With SevenNet-l3i5 (machine-learned potential), we obtain for Ca2Ir2S5O [Amm2] (remark: doubtful: the cell and its end members may not have kept one structure) an energy of mixing from CaIrO3 and CaIrS3 in the Cmcm structure of 119.3 meV/atom.
Calculations on orthorhombic ordered Zr0.5Ti0.5Si2(010) [Amm2] (5.4-Å-thick slab) with DFT-LDA (remark: doubtful: it includes the strain energy of another functional's geometry) yield a surface energy of 2.37 J/m2.
With revPBE, we obtain for half-Heusler NbRuSb(110) [F-43m] (8.7-Å-thick slab) an ionization energy of 3.87 eV.
Calculations on β-trigermanium tetranitride with r2SCAN meta-GGA yield a shear modulus (Hill average) of 88.03 GPa, a Young's modulus (Hill average) of 230.2 GPa, an elastic constant C11 of 319.4 GPa, an elastic constant C12 of 164.4 GPa, an elastic constant C13 of 97.49 GPa and an elastic constant C33 of 436.1 GPa. When Ge3N4 (Fd-3m) is measured, the shear modulus is 188 GPa (laser ultrasonics).
With GGA-PBE, we obtain for tetragonal NaPd3(100) [I4/mmm] (3.9-Å-thick slab) (remark: doubtful: it includes the strain energy of another functional's geometry) a surface energy of 0.71 J/m2.
With revTPSS, we obtain for an In_Pt center in orthorhombic SnPtSe4 [Imma] (1 out of 4) (remark: doubtful: it includes the strain energy of another functional's geometry) a substitution energy of 0.11 eV.
With PBE+D3(BJ), we obtain for a nanosheet of monoclinic VSn4S10 [C2/m] (2L) (remark: doubtful: the cells may differ in a second way, such as a distortion that only some of them made, so their differences needn't come from the stated change) an electron affinity of 5.83 eV.
Calculations on monoclinic TiMo2S4 [C2/m] with PET-OMAD-S (machine-learned potential) yield a volume of 15.9 Å³/atom.
Calculations on trigonal FeCo2(11-20) [P-3m1] (6.2-Å-thick slab) with DFT-LDA yield a net magnetic moment of 1.95 μB/atom.
With GGA-PBE, we obtain for the (11-20) surface of NbMoCN [P63mc] (7.3 Å film) a work function of 3.86 eV.
With HSE06@PBE, we obtain for monoclinic SnPtS2Se2 [P2/m] a calculated smallest direct gap of 1.089 eV.
With GGA-PBEsol, we obtain for a V_Sr^{0} center in tausonite (strontium titanium trioxide) (supercell size: 40 atoms) a calculated widest gap near the Fermi level of 1.964 eV and a calculated gap between filled and empty levels of 0.000 eV. When undoped SrTiO3 (Pm-3m) is measured, the band gap is 3.2 eV (bulk).
With GGA-PBE, we obtain for orthorhombic TiNbSi4(110) [F222] (8.3-Å-thick slab) a surface energy of 2.38 J/m2.
Calculations on the (100) surface of TaVN [P4/nmm] (6.1 Å film) with GGA-PBEsol yield a mean distance to the nearest neighbour of 2.035 Å, a distance between the film's outermost nuclei of 4.580 Å and a shortest distance between two atoms of 1.934 Å.
With GGA-PBEsol, we obtain for a Hf_Y center in M'-type yttrium orthotantalate (25% Hf doping) (remark: doubtful) a change in volume per atom of -3.058 %.
With WC, we obtain for a V_O^{0} center (site 5 of 6) in triclinic SnSiGeO6 [P1] (supercell size: 27 atoms) a calculated widest gap near the Fermi level of 2.880 eV and a calculated gap between filled and empty levels of 2.880 eV.